Computed values

Sb$_3$ScSe$_4$Te$_2$ (Pm, no. 6)
functional: r2SCAN+rVV10
volume: 28.4 Å^3/atom

B2 AgMg (Pm-3m, no. 221)
functional: PBEsol
volume: 17.7 Å^3/atom
experiment: volume = 18.16 Å³/atom (diffraction)